Computed values

Y4InS2 (P21/m), neutral Y vacancy (4-fold site), 28-atom cell, from the pure elements by r2SCAN -> ΔE_f 2.32 eV
Y3RuNi2 (P4/mmm), (101) surface, 12.7 Å film by r2SCAN -> surface energy 1.75 J/m2
ordered GaTe0.5S0.5 (C2/m), two-dimensional structure, number of layers: 1 by HISS -> computed bandgap energy 2.50 eV
ordered Sr0.75Ca0.25O (Pm-3m), neutral vacancy on the O sublattice (VO) (next to 2 Ca and 4 Sr), 32-atom host supercell by HSE06 -> computed max. energy gap near E_F 3.184 eV, computed ε(lowest unoccupied) − ε(highest occupied) 1.157 eV
high tridymite (silicon dioxide) by BEEF-vdW -> computed bandgap energy 4.94 eV; vs measured: SiO2 (phase not stated): band gap 9.0 eV (300 K)
karrooite (MgTi2O5) (Cmcm) by WC (remark: doubtful: it includes the strain energy of another functional's geometry) -> enthalpy of formation -3.17 eV/atom; vs measured: formation enthalpy -3.251 eV/atom (298 K, NIST-JANAF thermochemical tables)
Ba4Bi2O (P21/m), neutral Li interstitial (Li_i), 28-atom simulation cell, with respect to the elemental phases by r²SCAN+D3(BJ) (remark: doubtful) -> ΔE_f 0.62 eV
K2SnBr4(100) surface (C2/m), thickness t = 12.4 Å by HSEsol -> conduction band minimum below the vacuum level 3.34 eV